Within LDA, a sheet of WS2 (P63/mmc) (2 layers) is found to have a CBM depth below vacuum of 4.16 eV. As measured, WS2 (R3m) has an electron affinity of 3.62 eV (film, 1 layer, inverse photoemission with UPS).
Within PBE0@PBE, beta-silicon nitride(0001) surface (7.3 Å film) is found to have a CBM depth below vacuum of 2.98 eV. As measured, Si3N4 (amorphous) has an electron affinity of 2 eV.
The (100) surface of VNbO4 (Imm2) (4.0 Å film) was studied in r²SCAN+rVV10, where its CBM depth below vacuum equals 3.78 eV.
trigonal Y₂CH₂(112̄0) surface (P3̄m1) (3.6 Å film) was studied in GGA-PBE, where its CBM depth below vacuum equals 1.70 eV.
Within HSE, a free-standing 2D crystal of S1 Sb2 Sc2 Se4 Te1 (remark: doubtful) is found to have a CBM depth below vacuum of 3.71 eV.
zinc blende aluminum arsenide(110) surface (F4̄3m) (6.0 Å film) was studied in GGA-PBEsol, where its CBM depth below vacuum equals 5.15 eV. In the lab, AlAs (F-43m) shows an electron affinity of 3.5 eV (300 K).
monoclinic hafnia(010) surface (7.7 Å film) was studied in GGA-PBEsol, where its CBM depth below vacuum equals 1.76 eV. Experimentally, HfO2 (phase not stated) has an electron affinity of 2.5 eV.
Within HSE06@PBE, rutile tin dioxide(100) surface (14.5 Å film) is found to have a CBM depth below vacuum of 6.68 eV. Measurements on SnO2 (P42/mnm) find an electron affinity of 4.5 eV.
Within HSE06@PBE, vacancy-ordered double perovskite rubidium hexachlorotellurate(111) surface (18.3 Å film) is found to have a CBM depth below vacuum of 3.22 eV.
trigonal Al1 In2 Sb3(112̄0) surface (P3m1) (4.5 Å film) was studied in HSE06@PBE, where its CBM depth below vacuum equals 3.55 eV.
Within GGA-PBEsol, the (11-20) surface of ZnSiN2 (R3m) (7.6 Å film) is found to have a CBM depth below vacuum of 4.32 eV.
The (11-20) surface of GeSiCSn (R3m) (7.5 Å film) was studied in GGA-PBE, where its CBM depth below vacuum equals 4.22 eV.
Within LDA+U, the (001) surface plane of karrooite (magnesium dititanate) (Cmcm) (5.0 Å film) is found to have a CBM depth below vacuum of 3.00 eV.
hexagonal lanthanum oxysulfide(112̄0) surface (P3̄m1) (6.1 Å film) was studied in PBE0@PBE, where its CBM depth below vacuum equals 1.00 eV.
Within r²SCAN, zinc blende tin carbide(110) surface (8.9 Å film, hydrogen-capped) is found to have a CBM depth below vacuum of 2.60 eV.
Within HSE06@PBE, a free-standing 2D crystal of S5 Se1 Sn3 (remark: doubtful) is found to have a CBM depth below vacuum of 5.09 eV.
Within GGA-PBEsol, the (11-20) surface of layered LiMoO2 (R-3m) (5.5 Å film) is found to have a CBM depth below vacuum of 3.05 eV.
orthorhombic Ge1 O4 Ti1(010) surface (Cmmm) (12.9 Å film) was studied in PW91, where its CBM depth below vacuum equals 6.45 eV.
Within GGA-PBE, hexagonal delafossite copper scandium oxide(112̄0) surface (6.5 Å film) is found to have a CBM depth below vacuum of 2.22 eV.
trigonal B2 N1 P1(112̄0) surface (P3m1) (8.7 Å film) was studied in r²SCAN, where its CBM depth below vacuum equals 3.74 eV.
The (0001) surface of Li3Bi (P63/mmc) (8.5 Å film) was studied in GGA-PBE, where its CBM depth below vacuum equals 2.11 eV.
Within WC, hexagonal-diamond germanium(101̄1) surface (P6₃/mmc) (10.7 Å film, hydrogen-capped) is found to have a CBM depth below vacuum of 3.52 eV.
Within GGA-PBEsol, the (001) surface of cubic RbBH4 (F-43m) (10.4 Å film) is found to have a CBM depth below vacuum of 0.65 eV.
Within MS2, a free-standing 2D crystal of monoclinic Pt1 S4 Sn1 (C2/m) (1 layer) is found to have a CBM depth below vacuum of 4.77 eV.